DFT results

r2SCAN gives trigonal MgZn5Te6 [P-31m, trigonal] a ρ of 6.388 g/cm3, a mean nearest-neighbor separation of 2.878 Å, a length of lattice vector a of 7.102 Å, a lattice parameter c of 6.646 Å, an average nearest-neighbor distance around Mg (CN = 6) of 2.935 Å and an average nearest-neighbor distance around Zn (CN = 6) of 2.884 Å.
r2SCAN predicts that tetragonal Ta2AsPO10 [P-4m2, tetragonal] has a ρ of 6.047 g/cm3, a length of lattice vector a of 6.578 Å, a lattice parameter c of 3.984 Å and an average nearest-neighbor distance around P (CN = 4) of 1.540 Å.
r2SCAN gives cubic HfMnAuRh [F-43m, cubic] a ρ of 13.11 g/cm3, a mean nearest-neighbor separation of 2.799 Å, a length of lattice vector a of 6.464 Å and an average nearest-neighbor distance at the 8-coordinate Au site of 2.799 Å.
HSE06+D3 gives triclinic CuC2NH2I [P-1, triclinic] a ρ of 3.550 g/cm3, a mean nearest-neighbor separation of 1.480 Å, a length of lattice vector a of 4.159 Å, a b-axis length of 7.161 Å, a lattice parameter c of 8.060 Å and an average nearest-neighbor distance around I (CN = 3) of 2.640 Å. Experiment gives it a = 4.148, b = 7.078, c = 8.049 Å (single crystal, single-crystal X-ray diffraction, on the paper's own axes).
r2SCAN gives Rb2V2Br5Cl [Amm2] (remark: not the ground state) a ρ of 3.871 g/cm3, a mean nearest-neighbor separation of 2.802 Å, a length of lattice vector a of 6.403 Å, a b-axis length of 7.429 Å, a lattice parameter c of 12.77 Å and an average nearest-neighbor distance around Br (CN = 2) of 2.645 Å.
HSE06 gives NaNbF6 [Fm-3m] a ρ of 2.581 g/cm3, a mean nearest-neighbor separation of 1.946 Å and a length of lattice vector a of 8.395 Å. In the lab, it shows a = 8.28 Å (cubic, NaSbF6 type, X-ray diffraction).
r2SCAN gives tetragonal LiAcPb2Se4 [I4/mmm, tetragonal] a ρ of 6.877 g/cm3, a mean nearest-neighbor separation of 3.039 Å, a length of lattice vector a of 6.166 Å, a lattice parameter c of 12.25 Å and an average nearest-neighbor distance at the 6-coordinate Li site of 3.053 Å.
PBEsol predicts that orthorhombic Ir2RhCo2 [Cmcm, orthorhombic] has a ρ of 16.15 g/cm3, a mean nearest-neighbor separation of 2.555 Å, a length of lattice vector a of 3.726 Å, a b-axis length of 17.95 Å, a lattice parameter c of 3.722 Å and an average nearest-neighbor distance around Rh (CN = 12) of 2.626 Å.